Calculated properties

Experimentally, C52H62Si2 (P-1) has a = 7.7, b = 8.246, c = 17.916 Å (single crystal, 123 K, single-crystal X-ray diffraction, on the paper's own axes). Within r2SCAN+D3(BJ), C₅₂H₆₂Si₂ [P1̄, no. 2] (at 1.5 GPa) (remark: doubtful: two programs disagree under rVV10) is found to have a c-axis length of 17.64 angstrom. Tl₂SrAs₂ [R3̄m, no. 166] was studied in r2SCAN+rVV10 (remark: doubtful: it includes the strain energy of another functional's geometry), where its formation energy per atom equals -0.52 eV/atom. When unstrained GaAs0.2Sb0.8 (alloy, F-43m) is measured, the band gap is 0.68 eV (polycrystal, 300 K, optical). Ga5AsSb4 [I-4] (+1.5% biaxial strain in the (110) plane, other dimensions held) was studied in r²SCAN, where its calculated direct band gap equals 0.164 eV. C₁₆H₁₂N₂O₈PtS₄ [P1̄, no. 2] (at 8 GPa) was studied in HSE06+D3(BJ), where its calculated energy band gap equals 1.83 eV.